At the HSE06 hybrid DFT level, LuCuO₂ (R3̄m, No. 166) (uniaxial strain ε = -1.6% along [11̄00]) shows a lattice parameter along the a axis of 3.413 angstrom, a c lattice constant of 17.25 angstrom, a ρ of 7.667 g/cm^3, an average nearest-neighbor distance ⟨d_NN⟩ of 1.930 angstrom, a distance from copper to the closest atom in its first coordination shell of 1.830 angstrom and a d_max from Cu to its first coordination shell of 1.830 angstrom.
According to GFN1-xTB (tight binding), In4AlN5 (Cm) (-0.5% biaxial strain in the (001) plane) has a volume per atom of 16.2 Å3/atom.
At the DFT (PBEsol) level, In₂Al₄N₃As₃ (P3m1, No. 156) (+1.5% [0001]/[11̄00] shear strain) shows a mean density of states in a window of roughly ±0.4 eV centred on E_F of 0.120 states/eV per atom, an energy relative to the unstrained structure of 0.287 meV atom⁻¹ and a tangential stress of 0.398 GPa.
At the DFT (PBEsol) level, TiTa₂Ge₆ (C222, No. 21) shows a volume per atom of 15.7 Å3/atom.
According to WC, Ta5Nb4 (I4/mmm) has a mean density of states in a window of roughly ±0.2 eV centred on E_F of 1.390 states/eV per atom.
According to r2SCAN meta-GGA, Mg₂HgSe₂Te (Cm, No. 8) has a CBM effective mass of 0.17 mₑ.
At the HSE06 hybrid DFT level, GaSe (Fm3̄m, No. 225) shows a mean density of states in a window of roughly ±0.2 eV centred on E_F of 0.387 states/eV per atom and a mean Fermi speed of 10.27 10⁵ m/s.
According to r²SCAN+D3(BJ), ZrTeSe₄ (C2/m, No. 12) has a CBM effective mass of 0.16 mₑ.
At the r2SCAN meta-GGA level, LaCoAl₆ (P4/mmm, No. 123) shows a formation energy per atom of -0.38 eV/atom.
At the DFT (PBEsol) level, RhAgIr6 (P4/mmm) (remark: without LO-TO splitting) shows an ω_max(Γ) of 228 cm-1.
At the DFT (PBEsol) level, Ca₂Nb₂O₇ (C2/m, No. 12) (-1% isotropic strain within the (001) plane) (remark: doubtful) shows a harmonic average of the effective mass of holes over crystal directions of 1.753 mₑ.
At the DFT (PBEsol) level, FeNbF6 (Fm-3m) (spins alternating (001) planes) shows a magnetic moment per atom of 0.00 Bohr magnetons per atom.
Measurements on C20H20F6O4PS12 (P-1) find a = 5.781, b = 9.22, c = 15.784 Å (single crystal, 293 K, single-crystal X-ray diffraction, on the paper's own axes). At the r²SCAN+D3(BJ) level, C20H20F6O4PS12 (P-1) (at 3 GPa) shows a lattice parameter along the a axis of 5.276 angstrom, a lattice constant b of 8.279 angstrom, a c lattice constant of 15.73 angstrom, a ρ of 2.209 g/cm^3, an average nearest-neighbor distance ⟨d_NN⟩ of 1.322 angstrom and a distance from phosphorus to the closest atom in its first coordination shell of 1.612 angstrom.
According to r²SCAN+SOC, Co2P (Fm-3m) has a calculated electronic band gap of 0.00 eV.
At the r2SCAN meta-GGA level, Mn₂₃C₆ (Fm3̄m, No. 225) (P = 3 GPa) (remark: doubtful) shows a magnetic moment per atom of 0.85 Bohr magnetons per atom.
At the SevenNet-l3i5 (machine-learned potential) level, Ca₃In₄O₉ (R32, No. 155) shows an elastic tensor component C44 of 20.86 GPa, a Poisson's ratio from the Hill-averaged bulk and shear moduli of 0.357, a longitudinal wave speed c_L in a polycrystal of 5.742 km s⁻¹, an isotropic aggregate V_S of 2.708 km s⁻¹ and a Debye temperature (elastic) of 373.8 K.
At the DFT (PBEsol) level, Sr4Al5Zn (Amm2) (remark: doubtful: it relaxed to a cell whose proportions differ from the given one's by over 8%) shows a volume per atom of 27.8 Å3/atom.
According to HSE06 hybrid DFT, MgZnSn (P6₃/mmc, No. 194) has a calculated electronic band gap of 0.00 eV.
At the r2SCAN meta-GGA level, La₃AgO₆ (P2/m, No. 10) (remark: doubtful) shows a CBM effective mass of 1.60 mₑ.
According to WC, NaPbRhH6 (F-43m) has a CBM effective mass of 0.45 mₑ.
According to HSE06 hybrid DFT, scheelite-type LuVO4 (I41/a) (+1.6% biaxial strain in the (001) plane, other dimensions held) has a CBM effective mass of 2.03 mₑ.
According to OFR2, AlAsSSe₃ (P1, No. 1) (uniaxial strain ε = +0.8% along [010]) has a volume per atom of 25.9 Å3/atom.
Experiment gives InIrLi2 (Fm-3m) a volume of 17.01 Å³/atom (diffraction). At the SG4 level, InIrLi₂ (I4/mmm, No. 139) shows a volume per atom of 14.8 Å3/atom.
According to DFT (PBEsol), Pd₇Ni₂Sn₂Sb (P3̄m1, No. 164) (P = 12 GPa) has a mean density of states in a window of roughly ±0.4 eV centred on E_F of 0.487 states/eV per atom.